{"formula": "B2 MgRh", "case": "(110) slab, film thickness 6.5 Å", "xc": "PW91", "electronic density of states near the Fermi level (within about 0.2 eV) [states/eV per atom]": 0.943}
{"formula": "Ti2CrSi6", "sg": "C222", "case": "(001) surface, 12.9 Å film", "xc": "GGA-PBEsol", "remark": "doubtful", "electronic density of states near the Fermi level (within about 0.2 eV) [states/eV per atom]": 0.660}
{"formula": "CdZn2Se3", "sg": "P3m1, trigonal", "case": "(11-20) slab, film thickness 8.3 Å", "xc": "GGA-PBE", "ionization potential (IP) [eV]": 5.74}
{"formula": "CuInTe2", "sg": "P3m1, trigonal", "case": "(11-20) slab, film thickness 4.4 Å", "xc": "RPBE", "computed Eg^dir [eV]": 1.171, "experimental value": "bulk CuInTe2 (chalcopyrite, I-42d): band gap = 0.95 eV (298 K)"}
{"formula": "ordered W0.5Mo0.5O3", "sg": "Pmc2_1, orthorhombic", "case": "atomically thin sheet, 2 ML", "xc": "GGA-PBE", "computed Eg^dir [eV]": 1.573}
{"formula": "Co3NiSi8", "sg": "Pm-3m, cubic", "case": "Ag_Ni defect, substituted fraction x = 1/4", "xc": "r²SCAN", "electronic density of states near the Fermi level (within about 0.4 eV) [states/eV per atom]": 0.261}
{"formula": "BaSrTi2O6", "sg": "Fm-3m, cubic", "xc": "SevenNet-l3i5+D3(BJ) (machine-learned potential)", "remark": "doubtful: the cell and its end members may not have kept one structure", "energy of mixing ΔE_mix (reference states: SrTiO3 and BaTiO3, both in space group I4/mcm) [meV/atom]": 7.623}
{"formula": "GaAlN2", "sg": "P3m1", "case": "Si substituting for N (site 6 of 6), 1 in 24", "xc": "r²SCAN+rVV10", "substitutional energy [eV]": 7.04}
{"formula": "ZrRuP", "sg": "Pnma", "case": "(010) surface, 7.7 Å film", "xc": "GGA-PBEsol", "electronic density of states near the Fermi level (within about 0.2 eV) [states/eV per atom]": 0.714}
{"formula": "kesterite Cu2ZnSnSe4", "case": "(001) biaxial strain, ε∥ = +2.4%", "xc": "DFT-LDA", "computed maximum gap around the Fermi energy [eV]": 0.372, "experimental value": "unstrained Cu2ZnSnSe4 (tetragonal (kesterite or stannite), I-4): band gap = 0.93 eV (300 K, spectroscopic ellipsometry)"}
{"formula": "Pb2Si4C3Ge3", "sg": "Cm", "xc": "PET-OMat-S (machine-learned potential)", "isotropic shear modulus μ (Hill approximation) [GPa]": 22.71, "modulus of elasticity (Hill average) [GPa]": 58.40, "maximum phonon frequency at Γ (simulation cell) [cm-1]": 835.2, "isotropic Poisson ratio (VRH)": 0.286, "longitudinal sound speed in the polycrystalline material [km/s]": 3.680, "speed of sound (shear waves, polycrystal) [km/s]": 2.014}
{"formula": "InCo", "sg": "Pm-3m, cubic", "case": "(110) slab, film thickness 13.0 Å", "xc": "vdW-DF-cx", "remark": "doubtful", "electronic density of states near the Fermi level (within about 0.2 eV) [states/eV per atom]": 0.821, "spin polarization near EF [%]": -20.86}
{"formula": "Ba2TiNbO6", "sg": "Fm-3m, cubic", "xc": "GGA-PBEsol", "volume [A^3/atom]": 13.1}
{"formula": "Ge3H", "case": "atomically thin sheet", "xc": "DFT-LDA", "workfunction [eV]": 4.49}
{"formula": "Pb2TiTaO6", "sg": "P4/mmm, tetragonal", "case": "neutral v_Pb defect, supercell of 30 atoms", "xc": "r²SCAN", "mean radial shift ⟨Δr⟩ of the defect's first neighbours (negative if inward) [Å]": 0.039, "greatest distance moved by any host atom [Å]": 0.240}
{"formula": "Ag4AuBi", "sg": "C2, monoclinic", "xc": "GGA-PBE", "mean interatomic distance between gold and its 12 nearest neighbouring atoms [Å]": 3.046, "mean interatomic distance between silver and its 12 nearest neighbouring atoms [Å]": 3.047}